Computed values

Compound; Symmetry; Case; Theory; Remark; Result; experiment
ordered Cd₀.₅Zn₀.₅Te; P-4m2; (113)-oriented surface; r2SCAN+rVV10; -; surface energy 0.5 J/m²; -
Ag2 Ca3 Cl8; C2/m; -; PBEsol ΔSCF, scaled to measurement; -; "energy of Ce³⁺'s lowest 4f-5d absorption 3.68 eV; energy of Ce³⁺'s 5d-4f emission 3.44 eV"; -
Ag2 Ge1 Hg1 Te4; I-4; -; r2SCAN with spin-orbit coupling; -; inversion energy by r2SCAN (negative if inverted) 0.04 eV; -
Fe3 Mn1 Ti2; P6₃/mmc; (10-12)-oriented surface; r2SCAN; -; work function 3.8 eV; -
D022 TaPd₃; -; -; r2SCAN; -; bulk modulus 231 GPa; -
stannite Cu2CdSiTe4; I-42m; (001) surface; r2SCAN+rVV10; may be polar; surface energy 1.0 J/m²; -
Be7 Bi1 Cd24 Se32; P-43m; -; r2SCAN+rVV10; -; "density 5.53 g/cm³; energy above competing phases 64 meV/atom; cohesive energy 3.00 eV/atom; states at Fermi level 0.13 per eV per atom"; -
Li2 O4 Sn1 Sr1; I-42m; (101)-oriented surface; r2SCAN; -; surface energy 1.0 J/m²; -
Gd1 Te6 Th1; Amm2; -; r2SCAN+rVV10; -; exfoliation energy 23.6 meV/Å²; -
Ag1 O2 Sr1; C2/m; -; the study of doping limits (r2SCAN, against HSE06's band edges); -; n-type doping limit below the conduction-band bottom -0.16 eV; -
Al4 Li1 Ru3; Pmmm; (001)-oriented surface; LDA; -; work function 3.2 eV; -
In1 La1 O4 Sr1; Pmc2₁; (101)-oriented surface; r2SCAN; -; surface energy 1.0 J/m²; -
Al3 Gd2; Fdd2; -; r2SCAN; -; "shear modulus 44 GPa; Young's modulus 109 GPa"; -
Hf2 Ni3 Si4; Cmce; (021)-oriented surface, no spin; r2SCAN; -; work function 4.7 eV; -
Ag4Hg3Sn2Se9; P1; -; HSE06+D3; -; net magnetic moment 0.0 μB per atom; -
Ho3Ag4Sn4; Immm; -; r2SCAN; -; volume 23 Å³ per atom; -
Cu1 Ni1 O12 V4; C2; -; r2SCAN; -; "mean linear thermal expansion at 300 K in the full quasi-harmonic approximation by r2SCAN 4.0 10⁻⁶/K; share of the positive part of the expansion at 300 K that modes with a negative Grüneisen parameter cancel, by r2SCAN 26 %"; -
Bi2 O9 Si3; P6₃/m; -; r2SCANh; -; "calculated least direct gap 5.15 eV; density 5.59 g/cm³; energy above competing phases 2 meV/atom"; -
bismuth(III) telluride; C2/m; -; G0W0 with spin-orbit coupling; -; calculated band gap 0.2 eV; Bi2Te3 (tellurobismuthite, R-3m): band gap = 0.15 eV
Ag2 I1 N1 O3; P2₁2₁2₁; -; r2SCAN; -; formation energy -0.3 eV per atom; -
Mo8 O48 Os1 Sc15; Fmm2; (20-1)-oriented surface; r2SCAN; -; surface energy 0.9 J/m²; -
Ag1 C1 F3 O3 Te1; R-3; -; HSE06; -; calculated band gap 1.9 eV; -
magnesium tetraboride; Pnma; -; the study of doping limits (r2SCAN+rVV10, against HSE06's band edges); -; "n-type doping limit below the conduction-band bottom 0.11 eV; p-type doping limit above the valence-band top -1.89 eV"; -
SrZnO2; Pnma; Sr vacancy; the study of a defect (r2SCAN, against HSE06's band edges); -; defect's formation energy in mid-gap, under the growth that favours it 1.35 eV; -